Calculations on CdScAsSe [R3m] (on the lattice of CdYAsSe) with GGA-PBEsol (remark: without LO-TO splitting) yield a highest-frequency Γ mode without LO–TO splitting of 229 1/cm. With HSE06, we obtain for orthorhombic MoRu2Ti3 [Cmmm] a N(E) within ~0.2 eV of E_F of 0.585 states/eV per atom. With PET-OMat-S (machine-learned potential), we obtain for orthorhombic K2Rb2SSe [Pmn2_1] ((010) plane strained biaxially by +1%, remaining dimensions unchanged) an E_strain of 0.917 meV atom⁻¹ and an average in-plane stress (tensile positive) of 0.400 GPa. With r²SCAN, we obtain for tetragonal CoFe2NiPt2 [P4mm] an E_form of -0.18 eV/atom. Calculations on rhombohedral F6HgSi [R-3] with HSE03 yield a volume per atom of 13.5 Å³ per atom. With N12, we obtain for tetragonal Cu3Pd [I4/mmm] a volume per atom of 12.5 Å³ per atom. Experimentally, Cu3Pd (P4/mmm) has a volume of 12.50 Å³/atom (diffraction). Calculations on InAl4BP6 [P3m1] (on the lattice of InAl4BAs6) with MS2 yield a theoretical min. direct gap of 0.690 eV. With r²SCAN, we obtain for gamma-In2S3 [P-3m1] a ρ of 4.583 g/cm³, an average nearest-neighbor distance ⟨d_NN⟩ of 2.580 Å, a cell parameter a of 3.815 Å, a unit-cell edge length c of 9.365 Å and an average In-site bond length (7 nearest neighbors) of 2.839 Å. Experimentally, it has a density of 4.75 g/cm³ (γ, layered, stabilised with As) and a = 3.8, c = 9.04 Å (γ, high-temperature modification). Calculations on orthorhombic Ga2InMn2 [Cmmm] with GGA-PBEsol (remark: not the ground state) yield a compression modulus of 84 GPa. With GGA-PBEsol, we obtain for orthorhombic ordered In0.25Ga0.75As [Pmm2] (remark: doubtful: the gap is so narrow that the bands may be crossed or inverted) a theoretical bandgap of 0.07 eV. In experiments on In0.25Ga0.75As (alloy, F-43m), the band gap is 1.18 eV (film, strained on GaAs, optical measurement). Calculations on wurtzite InP (uniaxial strain ∥ [11-20]: -2.4%, transverse dimensions constant) with GFN1-xTB (tight binding) yield an E_strain of 5.221 meV atom⁻¹ and a σ (uniaxial, tension positive) of -2.626 GPa. With MS1, we obtain for rhombohedral Br6MnPt [R-3] a maximum spin magnetic moment on a single atom of 4.428 μ_B. Calculations on Sr2PtO4 [Imma] with HSE06 yield a theoretical min. direct gap of 2.775 eV. Calculations on trigonal Hg6S3SeTe2 [P3m1] with r²SCAN yield a ρ of 7.635 g/cm³, an average nearest-neighbor distance ⟨d_NN⟩ of 2.646 Å, a cell parameter a of 4.371 Å, a unit-cell edge length c of 21.47 Å and an average Hg-site bond length (4 nearest neighbors) of 2.685 Å. With GGA-PBEsol, we obtain for trigonal N3Y2Zr [P-3m1] (at 12 GPa) a N(E) within ~0.2 eV of E_F of 0.180 states/eV per atom. With PBEsol+DMFT, we obtain for rhombohedral MnS2 [R-3m] a highest long-lived on-site d-electron moment in the paramagnetic (PM) phase of 2.958 μ_B and a largest equal-time local magnetic moment of any d shell of 3.222 μ_B.